Simulation summary

| Formula | Symmetry | Case | Theory | Remark | Result | experimental value |
|---|---|---|---|---|---|---|
| In2Ag2SnSb | P4mm | - | PBEsol | - | density of states within about 0.2 eV of the Fermi level 0.358 states/eV per atom; elastic constant C11 69.65 GPa; elastic constant C12 43.79 GPa; elastic constant C13 54.96 GPa; elastic constant C33 58.35 GPa; elastic constant C44 -2.01 GPa | - |
| AsCa$_2$Ir$_3$ | R$\bar{3}$m, No. 166 | - | PBEsol | - | theoretical band gap 0.0 eV | - |
| Pd$_2$Pt | P$\bar{3}$m1, No. 164 | +3% (0001) biaxial strain | PBEsol+DMFT | - | theoretical band gap 0.0 eV | - |
| Pt2CuAl4 | P4/mmm | - | HSE06 | doubtful: it includes the strain energy of another functional's geometry | formation energy -0.9 eV/atom | - |
| CsSe$_4$TlY$_2$ | P$\bar{6}$m2, No. 187 | - | LDA | without LO-TO splitting | highest zone-center phonon frequency 232 cm-1 | - |
| Lu$_4$N$_2$SSn | P$\bar{6}$m2, No. 187 | - | r2SCAN+SOC | - | volume 18 Å³/atom | - |
| SnSi2Ge3 | Cm | +1% biaxial strain in the (001) plane | r2SCAN | - | lowest optical phonon at the zone centre (negative if imaginary) 73.74 cm⁻¹ | - |
| As$_3$BIn$_3$Sb | Pm, No. 6 | - | SOGGA | - | lowest optical phonon at the zone centre (negative if imaginary) 17.61 cm⁻¹ | - |
| CuK$_4$O$_2$RbS | P4/mmm, No. 123 | - | MACE-MPA-0 (machine-learned potential) | without LO-TO splitting | highest zone-center phonon frequency 624 cm-1 | - |
| AuBiS2 | R-3m | +1.5% biaxial strain in the (0001) plane, other dimensions held | PBEsol | - | lowest optical phonon at the zone centre (negative if imaginary) 41.47 cm⁻¹; mean electronic relative permittivity 9.849; long-wavelength refractive index (mean over directions) 3.138 | - |
| Fe$_2$SnTi | Fm$\bar{3}$m, No. 225 | using the TiRu$_2$Sn cell parameters | LDA | - | density of states within about 0.2 eV of the Fermi level 0.382 states/eV per atom; mean Fermi velocity 1.458 10⁵ m/s; largest spin moment on one atom 0.001 μB | - |
| CaGeHIn | P3m1, No. 156 | - | HSE06 | - | volume 20 Å³/atom | - |
| cubic Hf3N4 | I-43d | -3% uniaxial strain along [110] | HISS | - | theoretical band gap 2.4 eV | unstrained Hf3N4 (I-43d): band gap = 2.05 eV (soft X-ray absorption and emission spectroscopy) |
| ordered K$_{0.5}$Rb$_{1.5}$Sr$_2$BiAs | Imm2, No. 44 | - | r2SCAN | - | hole mass (harmonic mean over directions) 0.982 m_e; highest zone-centre vibration of the computed cell 158.2 cm⁻¹; energy of mixing from KRb3Sr4Bi4 and KRb3Sr4As4 in the I4mm structure 8.491 meV/atom | - |
| In$_3$N$_2$P | I$\bar{4}$m2, No. 119 | - | HSE06 | - | lowest optical phonon at the zone centre (negative if imaginary) 77.33 cm⁻¹ | - |
| ordered BaI$_{0.5}$Cl$_{1.5}$ | Cm, No. 8 | - | r2SCAN+rVV10 | doubtful: the result may have an error that comes from the set-up or the analysis | mean distance from the Ba site to its first shell of neighbours 3.162 Å | - |
| Cd$_3$S$_2$Se | Immm, No. 71 | pressurized to 1 GPa | LDA | - | density of states within about 0.2 eV of the Fermi level 0.198 states/eV per atom | - |
| BiCsK$_2$ | Fm$\bar{3}$m, No. 225 | - | r2SCAN | - | shear modulus (Hill average) 8.90 GPa; Young's modulus (Hill average) 21.72 GPa; elastic constant C11 21.26 GPa; elastic constant C12 8.79 GPa; elastic constant C44 11.30 GPa | - |
| CsI$_3$Rb$_2$ | P$\bar{3}$m1, No. 164 | - | PBEsol0 | without LO-TO splitting | highest zone-center phonon frequency 90 cm-1 | - |
| rock-salt AlN | - | +2.4% [110]/[001] shear strain | PBEsol | - | energy relative to the unstrained cell 4.655 meV/atom; shear stress 7.519 GPa | - |
| ordered In$_{0.8}$Ga$_{0.2}$N | I$\bar{4}$, No. 82 | - | HSE06 | - | theoretical band gap 0.9 eV | In0.8Ga0.2N (alloy, P63mc): band gap = 0.98 eV (film, 10 K, photoluminescence) |
| Al5As2P3 | R3m | - | PET-OMat-S (machine-learned potential) | without LO-TO splitting | highest zone-center phonon frequency 449 cm-1 | - |
| NbP | Cmcm, No. 63 | - | PBEsol+DMFT | - | largest lasting moment of a d shell in the paramagnet 0.089 μB; largest instantaneous moment of a d shell 1.715 μB; mass enhancement of the quasiparticles 1.082 | - |
| F$_2$Sr$_2$Te$_2$Zn | P$\bar{4}$m2, No. 115 | +1.2% (100) biaxial strain | LDA | - | energy relative to the unstrained cell 2.180 meV/atom; mean in-plane stress, positive in tension 1.264 GPa | - |
| Li$_2$NaP | Fm$\bar{3}$m, No. 225 | - | PET-OMat-S (machine-learned potential) | - | shear modulus (Hill average) 26.56 GPa; Young's modulus (Hill average) 65.07 GPa; elastic constant C11 69.59 GPa; elastic constant C12 24.40 GPa; elastic constant C44 29.58 GPa; Poisson's ratio (Hill average) 0.225 | - |
| ordered AgGaSe$_{0.5}$S$_{0.5}$Te | P1, No. 1 | - | LDA | doubtful: the gap is so narrow that the bands may be inverted | mean electron effective mass 0.05 m_e | - |
| BiIrO$_6$Sr$_2$ | P$\bar{1}$, No. 2 | using the Ba$_2$IrBiO$_6$ cell parameters | PBEsol | - | mean distance to the nearest neighbour 2.139 Å; mean distance from the Sr site to its 12 nearest neighbours 3.014 Å | - |
| ReAlGe | P4/nmm | - | PET-OMAD-S (machine-learned potential) | - | lowest optical phonon at the zone centre (negative if imaginary) 116.7 cm⁻¹; mean lattice thermal conductivity at 300 K 15.19 W/(m K); lattice thermal conductivity across the c axis at 300 K 16.89 W/(m K); lattice thermal conductivity along the c axis at 300 K 11.81 W/(m K); mean lattice thermal conductivity at 300 K with a single isotope of each element 15.71 W/(m K) | - |
| Ca$_2$Cd$_3$Se$_4$Te | Cm, No. 8 | uniaxial strain ε = +1.5% along [100] | PBEsol | - | volume 25 Å³/atom | - |
| C$_3$SiV$_2$Zr$_2$ | Imm2, No. 44 | - | PET-MAD-S 1.6 (machine-learned potential) | - | formation energy -0.3 eV/atom | - |
| double perovskite Ba$_2$HoO$_6$Sb | - | -1.5% (001) biaxial strain | PBEsol | not the ground state | density 7.546 g/cm³; mean distance to the nearest neighbour 2.188 Å; shortest distance from O to its first shell of neighbours 1.969 Å; longest distance from O to its first shell of neighbours 2.222 Å; strain normal to the (001) plane 0.878 % | - |
| Cl$_4$HgPbTl$_2$ | C2/m, No. 12 | -2% (100) biaxial strain | r2SCAN | - | energy relative to the unstrained cell 1.936 meV/atom; mean in-plane stress, positive in tension -0.502 GPa | - |